Calculated properties

compound  space group  case  functional  remark  formation energy per atom [eV atom⁻¹]  expt.
Li4Si2PN3  Amm2  -  PBE  doubtful: it includes the strain energy of another functional's geometry  -0.23  -
In3P2As  Imm2  -  PET-OMAD-S (machine-learned potential)  -  -0.20  -
GeSSe  P3m1  sheet, 1 layer  r²SCAN+D3(BJ)  -  -0.17  -
Nb2Te3S  -  sheet  r²SCAN+rVV10  doubtful: it includes the strain energy of another functional's geometry  -0.62  -
CdPbSeTe  R3m  -  LDA  -  -0.38  -
strontium chloride (SrCl2)  Pnnm  -  PET-OMAD-S (machine-learned potential)  -  -2.50  SrCl2 (Fm-3m): formation enthalpy -828.7 kJ/mol (298 K, experimental value from the JANAF tables)
NiPt3Si4  Cmc2_1  -  r2SCAN  doubtful: it includes the strain energy of another functional's geometry  -0.64  -
W3V2ZrSi3  Amm2  -  PBE  doubtful: it includes the strain energy of another functional's geometry  -0.32  -
AlSc2Ga3P3N3  Cm  -  PBEsol  -  -0.86  -
Hf4C3N  Pm-3m  -  PBE  -  -1.22  -
ordered Mo0.5W0.5O3  P4mm  -  PBE  -  -2.05  -
BaCaHf2O6  I-42m  -  PBEsol  -  -3.44  -
ordered Ta0.5Nb0.5P  Pmm2  -  PET-OMAD-S (machine-learned potential)  -  -1.07  -
HfSnSe2Te2  Pm  sheet, 1 layer  PET-OMat-S (machine-learned potential)  doubtful: it includes the strain energy of another functional's geometry  -0.64  -
Sb2Se3  Pnma  sheet, 1 layer  LDA  doubtful: it includes the strain energy of another functional's geometry  -0.16  -
BiRuO3  R3c  -  PBEsol  -  -1.15  -
NiIrGe2  P2_1/m  -  PET-OMat-S (machine-learned potential)  -  -0.32  -
NbAg6K3P2S12  I222  -  MACE-MPA-0 (machine-learned potential)  -  -0.56  -
beta-tin nitride  -  -  PBE  doubtful: it includes the strain energy of another functional's geometry  0.33  -
IrZr2  I4/mcm  -  LDA  doubtful: it includes the strain energy of another functional's geometry  -0.67  -
ordered BiSbSe1.5Te1.5  Cm  -  PET-OMat-S (machine-learned potential)  -  -0.23  -
ordered Cs0.25K0.75Cl  R-3m  -  PBE  -  -2.00  -
AlGa2As2Sb  P3m1  -  PET-OMat-S (machine-learned potential)  -  -0.28  -
MoSeTe  P-3m1  -  PBE  doubtful: it includes the strain energy of another functional's geometry  -0.45  -
InScO3  R3c  -  PBE  -  -2.52  -
ordered Sn0.5Si0.5O2  P2_1  -  PBE+D3(BJ)  doubtful: it includes the strain energy of another functional's geometry  -2.05  -
ZnAuTi4  C2/m  -  PBEsol  -  -0.28  -
ordered PtTe1.25S0.75  P3m1  -  rVV10  -  -0.35  -
PtMn3  P6_3/mmc  -  PET-OMat-S (machine-learned potential)  -  -0.21  -
ordered In0.5Ga0.5Sb  P3m1  -  PBE  doubtful: it includes the strain energy of another functional's geometry  -0.10  -
Zn2PBr  P3m1  -  LDA  doubtful: it includes the strain energy of another functional's geometry  -0.43  -
TiNa8SiO8  P1  -  SevenNet-0 (machine-learned potential)  -  -2.13  -